According to PBEsol, TiRu6Si5 (space group Cmmm) has a formation energy from the elements of -0.77 eV per atom.
At the r²SCAN level, YAG (Y$_{3}$Al$_{5}$O$_{12}$) shows a formation energy from the elements of -3.58 eV per atom. Experiment gives Y3Al5O12 (Ia-3d) a formation enthalpy of -7177 kJ/mol (298 K, calorimetry).
At the SCAN+rVV10 level, a neutral missing S atom (v$_\text{S}$) in La$_{3}$N$_{2}$S (space group P-3m1, trigonal) (24-atom simulation cell, with respect to the elemental phases) (remark: doubtful: it includes the strain energy of another functional's geometry) shows a formation energy E$_{f}$ of 5.26 eV.
At the PBEsol level, a (100)-oriented surface of CaPtGeSi$_{2}$ (space group I4mm, tetragonal) (10.7 Å slab) shows an electronic density of states near the Fermi level (within about 0.2 eV) of 0.354 states/eV per atom.
According to PBEsol, Cd$_{4}$ZnSSe$_{4}$ (space group R3m, rhombohedral) has a B$_{0}$ of 55 GPa.
According to EV93, a (10-10)-oriented surface of VIrGa (space group P-62m, hexagonal) (18.6 Å slab) has an electron work function of 4.03 eV.
According to r²SCAN, a Pt-for-Rh substitution (Pt$_\text{Rh}$) in TaRh$_{2}$Zn (space group I4/mmm, tetragonal) (1/16 substitution) has a cell length a of 4.070 Å, a lattice parameter c of 7.027 Å, an average bond length at the dopant site (12 nearest neighbors) of 2.765 Å and a volumetric strain based on volume per atom of 0.311 %.
According to PBEsol, the (001) surface of Ba2Se3 (space group P-1) (13.0 Å film) has an ionisation energy of 3.97 eV.
According to r²SCAN, a Hf-for-Nb substitution (Hf$_\text{Nb}$) in TaNb$_{2}$Mo$_{5}$ (space group I4/mmm, tetragonal) (1/8 substitution) has an electronic density of states near the Fermi level (within about 0.4 eV) of 0.591 states/eV per atom.
At the HSE06 level, the (101) surface of FePt5Zn4 (space group P4/mmm) (11.1 Å film) shows an electron work function of 4.24 eV.
According to PBEsol+DMFT, a (100)-oriented surface of YCoSi (space group P4/nmm, tetragonal) (3.9 Å slab) has a highest long-lived on-site d-electron moment in the paramagnetic (PM) phase of 0.178 Bohr magnetons, a largest instantaneous d-shell magnetic moment of 1.384 Bohr magnetons and an effective mass enhancement of 1.172.
At the LDA level, a (110)-oriented surface of InNiSb (space group F-43m, cubic) (4.4 Å slab) shows an E$_{surf}$ of 1.03 J/m².